## hexagonal Sc₂Co₃Ir₃B₄ [P6/mmm]
CHGNet 0.3.0 (machine-learned potential) results
V/N: 12 Å^3/atom

## MnPd8 [I4/mmm], -1.5% biaxial strain in the (110) plane
hybrid DFT (HSE06) results
V/N: 15 Å^3/atom

## orthorhombic SiS2 [Ibam]
SevenNet-0+D3(BJ) (machine-learned potential) results
V/N: 24 Å^3/atom
observed: volume = 24.65 Å³/atom (diffraction)

## In3Bi3Se7S [R3m]
PET-MAD-S 1.6 (machine-learned potential) results
V/N: 30 Å^3/atom

## cubic Pt₆GaSn [Fm3̄m], at 3 GPa
DFT-PBEsol results
V/N: 15 Å^3/atom

## hexagonal LiInC [P6₃/mmc]
PET-OMAD-S (machine-learned potential) results
V/N: 15 Å^3/atom

## Pb2CdSn3S6 [C2/m], -3% uniaxial strain along [100]
DFT-PBEsol results
V/N: 24 Å^3/atom

## η-AuSn₄ [Ccce]
DFT (LDA) results
V/N: 25 Å^3/atom
observed: AuSn4 (Aea2): volume = 24.84 Å³/atom (diffraction)